SrSn4Se5 [Immm, #71] was studied in rev-vdW-DF2, where its theoretical E_g^dir equals 0.298 eV.
Within GW (G₀W₀@r2SCAN), MoSTe [R3m] (+2% biaxial strain in the (0001) plane) is found to have a theoretical E_g^dir of 1.619 eV.
Within SOGGA, AlB2N3 [I-4m2, #119] (-0.5% (001) biaxial strain) is found to have a theoretical E_g^dir of 3.365 eV.
Within r2SCAN, Ba2SrSb2 [P-3m1, #164] is found to have a theoretical E_g^dir of 1.005 eV.
Within HSE06, ZnCdSSe [Pmc2_1, #26] is found to have a theoretical E_g^dir of 2.287 eV. In experiments on Cd0.5Zn0.5S0.5Se0.5 (wurtzite, P63mc), the band gap is 2.43 eV (film, 300 K, optical transmission).
Within HSE06+D3(BJ), BiSb3S4Te2 [Cm, #8] is found to have a theoretical E_g^dir of 0.945 eV.
CaZn3SeTeS2 [Pmm2, #25] was studied in HSE06, where its theoretical E_g^dir equals 2.001 eV, its G_Hill equals 17.43 GPa, its Hill Young's modulus E_H equals 47.20 GPa, its Poisson's ratio (Voigt–Reuss–Hill average) equals 0.354, its speed of sound (longitudinal, polycrystalline) equals 4.329 km s⁻¹ and its shear sound speed (polycrystalline) equals 2.056 km s⁻¹.
Within DD-RSH-CAM, TePI [P3m1] (on the lattice of TeAsI) is found to have a theoretical E_g^dir of 1.300 eV.